Crystal	Space group	Case	Method	Remark	Result	experiment
PtAg<sub>5</sub>	#189	-	EAM (force field)	-	elastic constant C44 28.68 GPa; Poisson's ratio (Hill average) 0.356; longitudinal speed of sound in a polycrystal 3.726 km/s; transverse speed of sound in a polycrystal 1.761 km/s; elastic Debye temperature 232.5 K	-
SrCrF6	P312	-	PBEsol+U	-	bulk modulus 36 GPa	-
AgGaSSe	#24	-	DFT-r2SCAN	-	volume 23.1 Å³/atom	-
SnCd<sub>4</sub>Se<sub>5</sub>	#82	-	DFT-r2SCAN	-	formation energy -0.62 eV/atom	-
CdZn<sub>3</sub>S<sub>3</sub>Te	#156	+1.5% uniaxial strain along [1-100], other dimensions held	Stillinger-Weber (force field)	without LO-TO splitting	highest zone-center phonon frequency 434 cm-1	-
HfTiZn	#129	-	r2SCAN+SOC	-	computed band gap 0.00 eV	-
LuAgOS	#67	-	DFT-PBEsol	-	volume 16.6 Å³/atom	-
NiAuPb<sub>2</sub>	#164	-2.4% biaxial strain in the (10-10) plane	DFT-PBEsol	-	volume 21.0 Å³/atom	-
ordered Ga<sub>0.125</sub>Al<sub>0.875</sub>N	#65	+1% biaxial strain in the (001) plane	DFT-HSE06	-	computed band gap 4.64 eV	-
Cu<sub>2</sub>CdI<sub>4</sub>	#121	-	MS2	-	hole mass (harmonic mean over directions) 0.736 m_e	-
Rb<sub>2</sub>Cu<sub>2</sub>HfS<sub>4</sub>	#21	+1.5% uniaxial strain along [001]	r2SCAN-L	-	energy relative to the unstrained cell 0.518 meV/atom; uniaxial stress, positive in tension 0.970 GPa	-
Na<sub>2</sub>CaMgAs<sub>2</sub>	#115	-	N12	-	shear modulus (Hill average) 16.20 GPa; Young's modulus (Hill average) 41.10 GPa; elastic constant C11 58.27 GPa; elastic constant C12 8.37 GPa; elastic constant C13 19.19 GPa	-
GaAl<sub>2</sub>N<sub>3</sub>	#139	-1.6% biaxial strain in the (001) plane	PBEsol+D3(BJ)	-	computed band gap 2.52 eV	GaAl2N3 (alloy, P63mc): band gap = 4.87 eV (film, optical transmittance and reflectance)
RuSi (ruthenium monosilicide)	#62	-	PET-OMAD-S (machine-learned potential)	without LO-TO splitting	highest zone-center phonon frequency 440 cm-1	-
zinc-blende HgSe	F-43m	-1% biaxial strain in the (110) plane	PBEsol+D3	-	lowest optical phonon at the zone centre (negative if imaginary) 138.2 cm⁻¹	-
In<sub>2</sub>S (indium(I) sulfide)	#166	-	DFT-PBEsol	without LO-TO splitting	highest zone-center phonon frequency 178 cm-1	-